crystal	space group	system	theory	remark	result	measured
Ca2Pd3Si	No. 166	substitutional As on the Si site, 1 in 4	DFT (LDA)	doubtful: it includes the strain energy of another functional's geometry	substitution energy 0.06 eV	-
CsCl-type RuSi	No. 221	substitutional Nb on the Si site, 1 in 16	r2SCAN+SOC	-	density of states within about 0.4 eV of the Fermi level 0.221 states/eV per atom	-
Ti3Ta2Al2C3	No. 160	substitutional Hg on the Al site (next to 6 Al, 3 Ta and 3 Ti), 1 in 8	vdW-DF2	-	density of states within about 0.4 eV of the Fermi level 0.376 states/eV per atom	-
VNi6Si	No. 123	substitutional Pt on the Ni site (next to 8 Ni and 4 Si), 8.33% Pt	DFT-HSE06	doubtful: the average over energy may be far from the value at the Fermi level itself, and can even change the other way	density of states within about 0.4 eV of the Fermi level 0.485 states/eV per atom	-
Ti4InSiC2	No. 187	(11-20) surface, 6.1 Å film	DFT-r2SCAN	-	density of states within about 0.2 eV of the Fermi level 0.620 states/eV per atom	-
YFe4Sn6	No. 121	(001) surface, 9.4 Å film	DFT-PBEsol	-	magnetic moment 0.56 μB per atom	-
ZrMoO5	C2/c	H substituting for O (site 2 of 3), 1 in 20	vdW-DF	-	net spin moment of the cell 1 μB; largest spin moment on one atom 0.723 μB	-
Y3Au2Ag3	No. 189	(10-10) surface, 19.1 Å film	r2SCAN+SOC	-	work function 3.44 eV	-
SrMgZn2Si2	P-3m1	(11-20) surface, 4.2 Å film	WC	doubtful: it includes the strain energy of another functional's geometry	surface energy 0.95 J/m²	-
AlB2-type BaGa2	-	(11-20) surface, 17.5 Å film	vdW-DF-cx	-	work function 2.57 eV	-
Fe2B	No. 140	substitutional Pt on the Fe site, 1 in 16	DFT-HSE06	doubtful	substitution energy -0.16 eV	-
La2NiIn10	No. 139	neutral vacancy on the La sublattice, 26-atom cell	optPBE-vdW	doubtful	density of states within about 0.4 eV of the Fermi level 0.374 states/eV per atom	-
Sc2CuSe	No. 11	substitutional Te on the Se site, 1 in 8	BEEF-vdW	doubtful: it includes the strain energy of another functional's geometry	substitution energy 1.33 eV	-
trirutile WV2O6	-	-	DFT-r2SCAN	-	lattice constant a 4.622 Å; lattice constant c 8.864 Å	a = 4.633 Å (295 K, powder X-ray diffraction)
Pb4CdS3Se2	No. 160	(11-20) surface, 8.3 Å film	EV93	-	electron affinity 2.55 eV	-
In5AlSb6	No. 156	substitutional S on the Sb site (site 4 of 6), 1 in 18	DFT-PBEsol	doubtful	substitution energy -0.05 eV	-
Gd2AgZn	P4/mmm	(110) surface, 7.6 Å film	DFT-HSE06	-	work function 3.36 eV	-
Ag2Ga2SSe3	No. 5	-	DFT-HSE06	-	calculated widest gap near the Fermi level 1.664 eV; calculated gap between filled and empty levels 1.664 eV	-
TaW3S7Se	Pm	neutral Cu interstitial, 24-atom cell	optB88-vdW	-	density of states within about 0.4 eV of the Fermi level 0.138 states/eV per atom	-
CoPtNi2	I4/mmm	(100) surface, 9.0 Å film	DFT-HSE06	-	magnetic moment 1.11 μB per atom	-
In5AlP4Sb2	Pmm2	neutral Sb-on-In antisite (next to 2 P and 2 Sb), 24-atom cell	DD-PBE0	doubtful: the step to a band edge, which was taken from another method's bands, may not hold here	calculated gap between filled and empty levels 0.137 eV	-
CuSbS	No. 62	substitutional Bi on the Sb site, 1 in 8	AM05	doubtful: it includes the strain energy of another functional's geometry	substitution energy 0.14 eV	-
Sc6IrAg5	C2/m	neutral Ir-on-Ag antisite (site 2 of 3), 36-atom cell	DFT-HSE06	-	density of states within about 0.4 eV of the Fermi level 0.549 states/eV per atom	-
Rb2AgAuH6	No. 139	neutral vacancy on the Rb sublattice, 40-atom cell	HLE16	-	calculated widest gap near the Fermi level 2.537 eV; calculated gap between filled and empty levels 0.000 eV	-
Y2IrIn	P4/mmm	(110) surface, 7.3 Å film	DFT-r2SCAN	-	work function 3.58 eV	-
Y2PtTe	-	(11-20)-cut slab, about 12 Å thick (on the ordered crystal's own axes)	DFT-PBEsol	-	calculated band gap 0.00 eV	-
AgAlS2	No. 33	(010) surface, 7.9 Å film	DFT (LDA)	doubtful: it includes the strain energy of another functional's geometry	surface energy 0.59 J/m²	-
LaPd6In	No. 123	substitutional Hg on the In site, 1 in 4	DFT-r2SCAN	-	substitution energy 1.38 eV	-
Ti2Ru3Al	No. 123	(110) surface, 8.6 Å film	N12	-	surface energy 2.69 J/m²	-
TiTaMo2	No. 99	(110) surface, 6.7 Å film	DFT-HSE06	-	calculated band gap 0.00 eV	-
Sn4SSe2Te	No. 123	-	DFT-r2SCAN	-	volume 28.0 Å³ per atom	-
ordered Ba0.75Sr0.25Au	No. 229	neutral interstitial Sr, 32-atom cell	HSE12s	-	density of states within about 0.4 eV of the Fermi level 0.648 states/eV per atom	-